Benchmark for KBaPSe4 (Pnma)

### Volume
| source | value | notes |
|---|---|---|
| r2SCAN+rVV10 | 30.9 Å³/atom | calculated |
| measured | 30.97 Å³/atom | diffraction |